Calculated properties

We ran DFT (LDA) on orthorhombic MgCrPBr (Pmm2) (shear strain of +4.5% between the [010] and [001] directions) and found that its calculated band gap is 0.00 eV.

When NbC (F-43m) (+1.5% uniaxial strain along [111], other dimensions held) is calculated with DFT (PBE), the calculated band gap is 0.00 eV. In the lab, unstrained NbC (Fm-3m) shows a band gap of 0 eV (a metal, no gap).

When SnGe (I-4m2) (+1% biaxial strain in the (110) plane, other dimensions held) is calculated with DFT (PBE), the calculated band gap is 0.00 eV.

When orthorhombic HfZr2SnO8 (Pmm2) is calculated with DFT (PBE), the calculated band gap is 2.57 eV.

When 2H-tungsten diselenide (+2.4% (0001) biaxial strain) is calculated with GFN1-xTB (tight binding), the calculated band gap is 1.31 eV. In experiments on unstrained WSe2 (2H, P63/mmc), the band gap is 1.3 eV (time-resolved ARPES).

When orthorhombic lithium niobate (Amm2) is calculated with AM05, the calculated band gap is 2.54 eV. Experiment gives LiNbO3 (R3c) an optical gap of 3.68 eV (direct, stoichiometric composition).

When tetragonal BaIrAgIn2 (I4mm) is calculated with DFT (PBE), the calculated band gap is 0.00 eV.

We ran PBE0 on trigonal ordered In0.5Ga0.5N (P3m1) and found that its calculated band gap is 2.11 eV. Experimentally, In0.5Ga0.5N (alloy, wurtzite, P63mc) has a band gap of 1.75 eV (film, 295 K, optical absorption).

When monoclinic YScAlN3 (Cm) (+1% strain applied along the [010] axis) is calculated with MS2, the calculated band gap is 0.69 eV.

When Tl3SbS3 (R3m) (+1.5% uniaxial strain along [11-20]) is calculated with HSE06@PBE, the calculated band gap is 1.75 eV. Experiment gives unstrained Tl3SbS3 (R3m) a band gap of 1.48 eV (direct).

When ThFe2 (Fd-3m) (at 6 GPa) is calculated with r2SCAN+rVV10, the calculated band gap is 0.00 eV.

When orthorhombic AlB3As4 (Amm2) is calculated with HSE06@PBE, the calculated band gap is 1.03 eV.